Simulation summary

monoclinic AlGa3O6 (Cm, monoclinic), -2.4% uniaxial strain along [010] by DFT-PBE -> lattice constant a 12.54 Å, lattice constant b 2.983 Å, lattice constant c 5.821 Å, density 5.204 g/cm³, mean distance to the nearest neighbour 1.848 Å, shortest distance from Al to its first shell of neighbours 1.785 Å
SnBi2Te4, sheet by DFT-HSE06 -> ionization potential 5.45 eV
trigonal S2Se2SnTi (P3m1, trigonal) by DFT-HSE06 (remark: doubtful: the step to a band edge, which was taken from another method's bands, may not hold here) -> computed smallest direct gap 0.943 eV
rutile-type O2Si by rigid-ion Morse (force field) -> volume 8.4 Å³/atom [observed: volume 7.75 Å³/atom (diffraction)]
trigonal PbSe3Sn2 (P-3m1, trigonal) by SevenNet-l3i5 (machine-learned potential) (remark: without LO-TO splitting) -> highest zone-center phonon 153 cm-1
monoclinic B3Co4 (C2/c, monoclinic), -3% uniaxial strain along [010] by DFT-PBEsol -> magnetic moment 0.16 μB/atom
rutile TiO2 (P42/mnm), +2.4% biaxial strain in the (001) plane, other dimensions held by DFT-PBEsol -> mean distance to the nearest neighbour 1.955 Å, shortest distance from Ti to its first shell of neighbours 1.955 Å, longest distance from Ti to its first shell of neighbours 2.039 Å
trigonal HSi (P-3m1, trigonal), -3% biaxial strain in the (0001) plane by r²SCAN+D3(BJ) -> computed smallest direct gap 2.600 eV
AlN, 2D sheet, +1.6% biaxial strain in its plane by DFT-HSE06 -> computed band gap 3.86 eV
Cu3Mn3AsSb2 (P3m1) by SevenNet-0 (machine-learned potential) -> volume 18.2 Å³/atom
InAlO3 (R3m), -2% biaxial strain in the (11-20) plane by AM05 -> volume 10.9 Å³/atom
monoclinic AsGaInSb (Pm, monoclinic), -4.5% biaxial strain in the (010) plane by PET-MAD-S 1.6 (machine-learned potential) -> energy relative to the unstrained cell 40.06 meV/atom, mean in-plane stress, positive in tension -5.092 GPa
monoclinic B2NbTa (P21/m, monoclinic), P21/m order with 40% unlike pairs by DFT-PBE (remark: doubtful: it includes the strain energy of another functional's geometry) -> energy relative to the Amm2 order -0.520 meV/atom
InGaAsP (Pmn21) by PET-OMat-S (machine-learned potential) -> shear modulus (Hill average) 33.43 GPa, Young's modulus (Hill average) 84.47 GPa
wurtzite SeZn (P63mc, hexagonal) by Stillinger-Weber (force field) -> elastic constant C44 25.08 GPa
cubic Hg2LaMg (Fm-3m, cubic), +1% uniaxial strain along [110] by DFT-PBE -> volume 25.9 Å³/atom
monoclinic Cd2S3Se3Sn4 (P2/m, monoclinic) by DFT-PBEsol -> formation energy -0.45 eV/atom
monoclinic AgCd2FeTe4 (Cm, monoclinic), +3% biaxial strain in the (001) plane, other dimensions held by DFT-PBE -> density of states within about 0.2 eV of the Fermi level 0.563 states/eV per atom, spin polarisation near the Fermi level -29.82 %, largest spin moment on one atom 3.319 μB, mean in-plane stress, positive in tension 2.161 GPa
orthorhombic CsF6MnTi (Imma, orthorhombic) by DFT-r2SCAN -> computed gap between filled and empty bands at the mesh's k-points, which can be wider than the band gap (0 if under 0.1 eV) 0.12 eV
cubic O3TiY (Pm-3m, cubic) by DFT-PBEsol -> density of states within about 0.2 eV of the Fermi level 0.365 states/eV per atom, shear modulus (Hill average) 63.76 GPa, Young's modulus (Hill average) 173.3 GPa, elastic constant C11 380.3 GPa, elastic constant C12 117.3 GPa, elastic constant C44 37.45 GPa
monoclinic CGe4 (C2/m, monoclinic) by PET-OMat-S (machine-learned potential) -> bulk modulus 81 GPa
Ca2LaRuO6 (R-3) by DFT-PBEsol -> magnetic moment 0.30 μB/atom
hexagonal C2GaTa (P63mc, hexagonal), on the lattice of GaVC2 by DFT-r2SCAN -> electron effective mass 0.51 m_e
orthorhombic CaMn2O9Ti2 (Pmmn, orthorhombic) by PBE+U -> largest spin moment on one atom 3.030 μB